Simulation summary

TaLaN<sub>2</sub>O (Fmm2), nitrogen-site phosphorus (PN) (6-fold site), 1 in every 16 substituted by r2SCAN → unit-cell parameter a 7.916 Å, unit cell dimension b 8.382 Å, c lattice constant 8.228 Å, average distance from the dopant site to its 2 nearest neighbors 2.347 Å, relative change in volume per atom 3.178 %
CsAgF3 (I4/mcm) by r2SCAN → unit-cell parameter a 6.327 Å, c lattice constant 8.729 Å, crystal density 5.660 g/cm³, mean distance to the closest neighbouring atom 2.324 Å, Cs–neighbour distance averaged over the 12 closest atoms 3.140 Å; vs experimental value: a = 6.489, c = 8.52 Å (tetragonal distorted perovskite)
intermetallic ZrIn<sub>2</sub>Al (I4/mmm), aluminum-site zinc (ZnAl), 1 in every 9 substituted by r2SCAN → unit-cell parameter a 4.140 Å, c lattice constant 9.630 Å, average distance from the dopant site to its 12 nearest neighbors 3.087 Å, relative change in volume per atom -0.028 %
intermetallic TiCoAl (P6<sub>3</sub>/mmc), aluminum-site zinc (ZnAl) (site 1 of 2), 1 in every 12 substituted by r2SCAN → unit-cell parameter a 4.174 Å, c lattice constant 10.68 Å, average distance from the dopant site to its 14 nearest neighbors 2.726 Å, relative change in volume per atom -0.180 %
Ru<sub>2</sub>SrGeAs (I4mm) by r2SCAN → unit-cell parameter a 4.252 Å, c lattice constant 10.63 Å, crystal density 7.556 g/cm³, mean distance to the closest neighbouring atom 2.608 Å, shortest interatomic distance 2.419 Å
Zr<sub>4</sub>C<sub>2</sub>SbAs (P-6m2) by r2SCAN → unit-cell parameter a 3.464 Å, c lattice constant 13.28 Å
BiTeO4 (Cc) by r2SCAN → unit-cell parameter a 12.84 Å, unit cell dimension b 5.611 Å, c lattice constant 10.29 Å
indium antimonide InSb (P3m1) by r2SCAN → unit-cell parameter a 4.624 Å, c lattice constant 7.611 Å
CdCu<sub>2</sub>SiSe<sub>2</sub>Te<sub>2</sub> (P1) by HSE06 → unit-cell parameter a 5.946 Å, unit cell dimension b 5.965 Å, c lattice constant 7.052 Å, crystal density 5.568 g/cm³, mean distance to the closest neighbouring atom 2.445 Å, Si–neighbour distance averaged over the 4 closest atoms 2.416 Å
indium aluminum phosphide In<sub>5</sub>Al<sub>3</sub>P<sub>8</sub> (Cm) by r2SCAN → unit-cell parameter a 27.56 Å, unit cell dimension b 4.045 Å, c lattice constant 7.019 Å
AlIn<sub>7</sub>As<sub>5</sub>Sb<sub>3</sub> (Pm), arsenic-site tin (SnAs) (site 1 of 5), 1 in every 10 substituted by r2SCAN → unit-cell parameter a 7.598 Å, unit cell dimension b 4.433 Å, c lattice constant 14.75 Å, average distance from the dopant site to its 4 nearest neighbors 2.774 Å, relative change in volume per atom 1.388 %
Nb2MoAl9 (C2/m), Ga substituting for Al (site 5 of 5), 1 in 27 by r2SCAN (remark: doubtful: the cells may differ in a second way, such as a distortion that only some of them made, so their differences needn't come from the stated change) → unit-cell parameter a 9.299 Å, unit cell dimension b 3.854 Å, c lattice constant 11.34 Å, average distance from the dopant site to its 12 nearest neighbors 2.814 Å, relative change in volume per atom -0.126 %
rubidium gold zinc sulfide RbAuZnS<sub>2</sub> (C2/m), sulfur-site arsenic (AsS), 1 in every 12 substituted by r2SCAN → unit-cell parameter a 5.900 Å, unit cell dimension b 13.26 Å, c lattice constant 6.440 Å, average distance from the dopant site to its 3 nearest neighbors 2.446 Å, relative change in volume per atom -0.186 %
Ta2Ni3Ge (P63/mmc) by r2SCAN → unit-cell parameter a 4.853 Å, c lattice constant 7.718 Å, crystal density 12.88 g/cm³, mean distance to the closest neighbouring atom 2.497 Å, shortest interatomic distance 2.360 Å
Ga<sub>8</sub>Te<sub>3</sub>Se<sub>5</sub> (P3m1) by r2SCAN+D3(BJ) → unit-cell parameter a 3.878 Å, c lattice constant 32.77 Å
Zr2C (P-3m1) by r2SCAN → unit-cell parameter a 3.331 Å, c lattice constant 5.453 Å, crystal density 6.161 g/cm³, mean distance to the closest neighbouring atom 2.303 Å, Zr–neighbour distance averaged over the 3 closest atoms 2.303 Å
CsCl-type AlRu, ruthenium-site indium (InRu), 1 in every 16 substituted by r2SCAN → unit-cell parameter a 3.000 Å, average distance from the dopant site to its 8 nearest neighbors 2.753 Å, relative change in volume per atom 1.814 %
chromium manganese oxide CrMnO<sub>4</sub> (Cmcm), chromium-site scandium (ScCr), 1 in every 6 substituted by r2SCAN (remark: not the ground state) → unit-cell parameter a 5.632 Å, unit cell dimension b 8.136 Å, c lattice constant 6.281 Å, average distance from the dopant site to its 4 nearest neighbors 1.964 Å, relative change in volume per atom -1.363 %
barium tin telluride BaSn<sub>2</sub>Te<sub>3</sub> (P-1) by PBEsol → unit-cell parameter a 6.576 Å, unit cell dimension b 8.015 Å, c lattice constant 9.155 Å, crystal density 5.986 g/cm³, mean distance to the closest neighbouring atom 3.173 Å, shortest interatomic distance 3.127 Å
Zn<sub>2</sub>SiO<sub>4</sub>-V (Imma), silicon-site gold (AuSi), 1 in every 4 substituted by r2SCAN → unit-cell parameter a 5.745 Å, unit cell dimension b 11.97 Å, c lattice constant 8.391 Å, average distance from the dopant site to its 4 nearest neighbors 2.048 Å, relative change in volume per atom 4.282 %
Ga<sub>8</sub>P<sub>2</sub>As<sub>3</sub>Sb<sub>3</sub> (P3m1) by r2SCAN → unit-cell parameter a 4.082 Å, c lattice constant 26.96 Å
güggenite (Cu<sub>2</sub>MgO<sub>3</sub>) by PBEsol → unit-cell parameter a 4.018 Å, unit cell dimension b 9.332 Å, c lattice constant 3.188 Å; vs experimental value: a = 4, b = 9.35, c = 3.19 Å (diffraction, on the paper's own axes)
δ-AuSn (P63/mmc), V substituting for Au, 1 in 16 by r2SCAN → unit-cell parameter a 4.345 Å, c lattice constant 5.588 Å, average distance from the dopant site to its 8 nearest neighbors 2.828 Å, relative change in volume per atom -0.681 %
BaNb7O9 (P4/mmm), Ga substituting for Nb (site 3 of 3), 1 in 14 by r2SCAN → unit-cell parameter a 4.196 Å, c lattice constant 12.46 Å, average distance from the dopant site to its 4 nearest neighbors 2.242 Å, relative change in volume per atom -0.199 %